compound  symmetry  case  measured  theory  calculated VBM–CBM gap [eV]
Sc$_2$Cu$_2$Zn$_3$ intermetallic  C2/m  (100)-oriented surface, film thickness 12.5 Å  -  HSE12s  0.00
SrAg$_2$InGa intermetallic  Imm2  (010)-oriented surface, film thickness 4.5 Å  -  rMS-RPBEl  0.00
PtSSe  C2/m  sheet, 3 layers  -  BEEF-vdW  0.69
Mg2LaPd  Cmcm  -  -  LAK  0.00
Zr4CoIrPt2Cu4Al4  I-42m  -  -  HISS  0.00
Sr2TeI2  C2/m  -  -  rMS-RPBEl  3.21
Pb$_4$SnSe$_2$Te$_3$  Imm2  -  -  SG4  0.27
UAsS  I4/mmm  -  UAsS (P4/nmm): band gap = 0 eV (a metal, no gap)  LDA  0.00
Sc$_3$Ga$_4$AlAs$_8$ (scandium gallium aluminum arsenide)  Pm  -  -  M06-HF  5.89
Nb$_8$In intermetallic  I4/mmm  -  -  HSE06  0.00
TaMnCo$_2$ intermetallic  Fm$\bar{3}$m  (110)-oriented surface, film thickness 6.2 Å  -  HISS  0.00
Pt$_3$Se$_4$Te$_2$  Cm  atomically thin sheet, layer count 2  -  HISS+SOC  0.57
CaRh$_3$Ge$_2$ (calcium rhodium germanide)  P6/mmm  -  -  HSE06  0.00
Nb$_2$VC$_2$ (niobium vanadium carbide)  -  thin (001)-oriented layer, ≈11-Å-thick layer, indices in the ordered crystal's lattice basis  -  HSE06  0.00
Zr$_4$Fe$_2$Pt$_2$Sb$_3$As  C2  -  -  HSE06  1.52
IrCo intermetallic  P$\bar{6}$m2  -  -  HISS  0.00